DFT results

Q: What does DFT (r2SCAN) give for Ag₃C₆LiNa₂ [R32] (ε_[112̄0] = +0.75%, uniaxial)?
A: The calculated min. direct gap is 2.658 eV.

Task: estimate the hybrid DFT (HSE06) result for Cd₃S₂Te₄Zn₃ [Cm].
Answer: calculated min. direct gap 1.046 eV

Task: estimate the DFT-PBEsol result for HfK₂O₆W [Fm3̄m].
Answer: calculated min. direct gap 2.037 eV

Task: estimate the r2SCAN+D3(BJ) result for Hf2SnSSe5 [P3m1] (+2.4% uniaxial strain along [11-20]).
Answer: calculated min. direct gap 1.389 eV

Task: estimate the hybrid DFT (HSE06) result for Ga₂OTi₆ [Fm3̄m].
Answer: calculated min. direct gap 0.513 eV

Task: estimate the DFT (LDA) result for La₂N₄W [Fddd].
Answer: calculated min. direct gap 1.483 eV

Task: estimate the HSE06@PBE result for CdCl₃Li [Pm3̄m].
Answer: calculated min. direct gap 4.054 eV

Q: What does evGW0@r2SCAN give for BrCaI₂K [P1]?
A: The calculated min. direct gap is 6.625 eV.

Task: estimate the hybrid DFT (HSE06) result for half-Heusler IrSnTa.
Answer: calculated min. direct gap 2.353 eV, hole effective mass (harmonic mean over directions) 0.644 mₑ, modulus of rigidity (Hill average) 89.71 GPa, VRH-averaged elastic modulus E 234.8 GPa, elastic stiffness coefficient c11 312.3 GPa and elastic stiffness coefficient c12 150.3 GPa
Measurements on it find a smallest direct gap of 2.4 eV (powder, diffuse reflectance).

Q: What does B3PW91 give for CS₂ (carbon disulfide) [R3̄c] (external pressure of 2 GPa)?
A: The calculated min. direct gap is 3.848 eV.

Q: What does hybrid DFT (HSE06) give for fluorite-type barium fluoride (+1.6% (110) biaxial strain)?
A: The calculated min. direct gap is 8.777 eV.
Experiment gives unstrained BaF2 (Fm-3m) a smallest direct gap of 11.0 eV (far-UV reflectance).

Q: What does evGW@r2SCAN give for AlGaSe₃TeZn [P1]?
A: The calculated min. direct gap is 3.186 eV.

Q: What does r2SCAN50 give for alpha-SrSiO3 [C2/c] (-1.6% biaxial strain in the (100) plane)?
A: The calculated min. direct gap is 9.781 eV.

Task: estimate the SCAN+rVV10 result for FInMoO₄ [C2/m].
Answer: calculated min. direct gap 4.451 eV

Task: estimate the ωB97X result for HgMgS₂ [Cm].
Answer: calculated min. direct gap 7.154 eV

Q: What does DFT (LDA) give for I₅In₄K [I4/m]?
A: The calculated min. direct gap is 1.596 eV.

Q: What does hybrid DFT (HSE06) give for C₄GeHfTi₂ [P3m1]?
A: The calculated min. direct gap is 1.640 eV and the hole effective mass (harmonic mean over directions) is 1.662 mₑ.

Q: What does WC give for Be₂SSe [P4̄m2] (ε_[110] = -1.6%, uniaxial)?
A: The calculated min. direct gap is 2.567 eV.

Task: estimate the HSE06+D3(BJ) result for GePbS₆Se₂Zr₂ [Cm] (external pressure of 6 GPa).
Answer: calculated min. direct gap 1.157 eV

Task: estimate the HSE06+D3 result for CaClI [C2/m] (ε_[001] = -3%, uniaxial).
Answer: calculated min. direct gap 5.395 eV, total energy per atom referenced to zero strain 3.636 meV per atom and longitudinal stress in uniaxial tension (+) or compression (−) -0.927 GPa

Task: estimate the hybrid DFT (HSE06) result for CaAsH [P21/m].
Answer: calculated min. direct gap 1.264 eV

Q: What does DD-r2SCANH give for Na₂S₂Sr [P3̄m1] (lattice fixed to that of Na₂BaS₂)?
A: The calculated min. direct gap is 4.568 eV.

Task: estimate the evGW@r2SCAN result for B20 GeRu [P2₁3] (ε_[111] = +1%, uniaxial) (remark: doubtful).
Answer: calculated min. direct gap 0.447 eV
Experimentally, unstrained GeRu (B20 cubic, P213) has a band gap of 0.15 eV (ceramic, electrical resistivity).

Q: What does hybrid DFT (HSE06) give for MgN₄Sc₂Zr [I4̄2m]?
A: The calculated min. direct gap is 3.546 eV, the modulus of rigidity (Hill average) is 51.01 GPa, the VRH-averaged elastic modulus E is 136.7 GPa, the elastic stiffness coefficient c11 is 174.0 GPa, the elastic stiffness coefficient c12 is 123.3 GPa and the elastic stiffness coefficient c13 is 124.8 GPa.

Q: What does hybrid DFT (HSE06) give for Cd₆S₅Se [R3m]?
A: The calculated min. direct gap is 1.721 eV.

Q: What does DFT (LDA) give for C2H6Zn [P21/c] (at 0.5 GPa)?
A: The calculated min. direct gap is 4.348 eV.

Task: estimate the r2SCAN0 result for In3AlP3Sb [Pmm2].
Answer: calculated min. direct gap 2.155 eV

Task: estimate the hybrid DFT (HSE06) result for beta-CuCNS [R3m].
Answer: calculated min. direct gap 3.671 eV
In the lab, CuCNS (rhombohedral beta-CuCNS, R3m) shows a smallest direct gap of 3.84 eV (film, UV-vis absorption).

Q: What does optB88-vdW give for CdMgZnSSe2 [Cc] (+1.5% uniaxial strain along [010], other dimensions held)?
A: The calculated min. direct gap is 1.416 eV.

Q: What does evGW0@r2SCAN give for InN₄Sc₂Y [I4/mmm] (ε_[110] = +1%, uniaxial)?
A: The calculated min. direct gap is 1.741 eV.

Q: What does GW (G₀W₀@HSE06) give for AlIn₃P₄ [Pm]?
A: The calculated min. direct gap is 2.160 eV.
Experimentally, AlIn3P4 (alloy, P63mc) has a band gap of 2.05 eV (nanostructure, 300 K, cathodoluminescence).

Q: What does hybrid DFT (HSE06) give for Ga5Al2P3Sb4 [R3m] (at 4.5 GPa)?
A: The calculated min. direct gap is 0.257 eV.